Calculated properties

CaAgHgScO4 (space group P2/m) by r2SCAN => bulk modulus 108 GPa
K3Bi3HfS8 (space group R-3m) by r2SCAN+rVV10 => bulk modulus 47 GPa
NaSr3CrRu2ReO16 (space group P-4m2) by r2SCAN => bulk modulus 54 GPa
Ta2CSe (space group P-3m1) by r2SCAN => bulk modulus 70 GPa
Sr4CeO6 (space group R-3c) by r2SCAN => bulk modulus 76 GPa
CoAl3O6 (space group R3) by r2SCAN => bulk modulus 259 GPa
Cr3Sb5O16 (space group C2/c) by r2SCAN+U => bulk modulus 189 GPa
TiSn3O8 (space group Pmm2) by r2SCAN => bulk modulus 196 GPa
VRe3N2 (space group P-6m2) by r2SCAN => bulk modulus 398 GPa
Ta2S (space group P4/nmm) by r2SCAN+rVV10 => bulk modulus 105 GPa
CdAl2SiSb4 (space group I-42m) by r2SCAN+rVV10 => bulk modulus 56 GPa
Ti6Sn2H (space group I4/mmm) by r2SCAN => bulk modulus 115 GPa
Pd3Zn10 (space group I-42m) by r2SCAN => bulk modulus 121 GPa
Ta48CrSi15 (space group P1) by r2SCAN => bulk modulus 214 GPa
GdAg7TiV7O8F32 (space group P1) by r2SCAN => bulk modulus 34 GPa
calcite-type AlBO3 (space group R-3c) by r2SCAN => bulk modulus 227 GPa; vs measured: bulk modulus 207.2 GPa (synchrotron powder XRD in a diamond anvil cell at room temperature)
Sr6Zr3O10S2 (space group P21/c) by r2SCAN => bulk modulus 104 GPa
Na2Zn2O3 (space group P4_32_12) by r2SCAN => bulk modulus 87 GPa
Zn7Ni11AlCmO32 (space group Cm) by r2SCAN+U => bulk modulus 166 GPa
LaCu3Al4O12 (space group Im-3) by r2SCAN => bulk modulus 227 GPa
LiRhAl2 (space group Fm-3m) by r2SCAN+rVV10 => bulk modulus 132 GPa
Ta6Ni16Ge3As4 (space group I4/mmm) by r2SCAN => bulk modulus 225 GPa
Y2HfS5 (space group Pbam) by r2SCAN => bulk modulus 81 GPa
CaBi2O6 (space group P42/mnm) by r2SCAN => bulk modulus 126 GPa